Calculated properties

When hexagonal CrSnO2 [P63/mmc] is calculated with DFT-PBEsol (remark: without LO-TO splitting), the ω_max(Γ) is 551 1/cm. We ran DFT-HSE06 on cubic Y6Al2N [Fm-3m] (remark: doubtful: the average over energy may be far from the value at the Fermi level itself, and can even change the other way) and found that its N(E) within ~0.2 eV of E_F is 0.681 states/eV per atom. We ran DFT-r2SCAN on SrAu2Zn2 [I4/mmm] (remark: doubtful) and found that its intraband plasma energy for polarisation parallel to the c axis is 5.027 eV. When trigonal ordered Sn0.5Ge0.5S0.5Se1.5 [P3m1] is calculated with r2SCAN+D3(BJ), the electron effective mass m* is 0.38 m_0. When Zr2GeTiO8 [I-4] is calculated with N12, the volume is 10.4 Å³/atom. When rhombohedral HgCd2S2Se [R3m] (using the HgMg2S2Se cell parameters) is calculated with HISS+SOC, the calculated energy gap is 1.38 eV. We ran MACE-MPA-0 (machine-learned potential) on rhombohedral CaCrF6 [R-3m] (using the SrCrF6 cell parameters) and found that its lowest q = 0 optical phonon frequency ν_opt (minus sign if imaginary) is -144.1 1/cm. When tetragonal Fr2NbSeICl4 [I4mm] is calculated with DFT-r2SCAN, the relative permittivity ε_r (electronic contribution, averaged over directions) is 3.427 and the polarization-averaged long-wavelength refractive index is 1.851. We ran MS1 on tetragonal BiTaO4 [I41/amd] (using the BiVO4 cell parameters) and found that its calculated lowest direct band-gap energy E_dir is 3.417 eV. In experiments on unstrained BiTaO4 (P-1), the band gap is 2.77 eV (powder, UV-visible diffuse reflectance). We ran SevenNet-l3i5 (machine-learned potential) on rhombohedral ThOsH6 [R-3m] (P = 6 GPa) (remark: without LO-TO splitting) and found that its ω_max(Γ) is 2227 1/cm. We ran r2SCAN+D3(BJ) on monoclinic Ra2MgCaSe4 [P2/m] and found that its direction-averaged hole mass m_h (harmonic mean) is 0.406 m_0. When orthorhombic ordered In0.25Al0.75Sb [Pmm2] (under uniaxial strain of +0.8% in the [100] direction) is calculated with DFT-r2SCAN, the calculated lowest direct band-gap energy E_dir is 1.420 eV. When hcp Fe [P63/mmc] (-1.5% biaxial strain in the (11-20) plane) is calculated with DFT (LDA), the volume is 9.4 Å³/atom. As measured, unstrained Fe (Im-3m) has a volume of 11.70 Å³/atom (8 K, diffraction). When tetragonal ordered Ga0.5Al0.5N [P4/nmm] is calculated with DFT-PBEsol, the lowest q = 0 optical phonon frequency ν_opt (minus sign if imaginary) is 157.0 1/cm, the average lattice thermal conductivity at 300 K is 18.20 W m-1 K-1, the κ_lat ⊥ c at 300 K is 20.26 W m-1 K-1, the lattice thermal conductivity parallel to c (300 K) is 14.06 W m-1 K-1 and the isotopically pure lattice thermal conductivity κ_pure at 300 K, averaged over x, y and z is 18.29 W m-1 K-1. When tetragonal NaGa4 [I4/mmm] is calculated with DFT-r2SCAN, the phonon contribution to the basal-plane electrical resistivity at 300 K is 9.995 micro-ohm cm, the phonon-limited electrical resistivity ρ_c at 300 K is 49.94 micro-ohm cm, the electron-phonon interaction constant lambda is 0.381 and the electron mean free path at 300 K is 14.19 nm. We ran DFT-PBEsol on AuCd-type NbPt and found that its volume is 15.9 Å³/atom.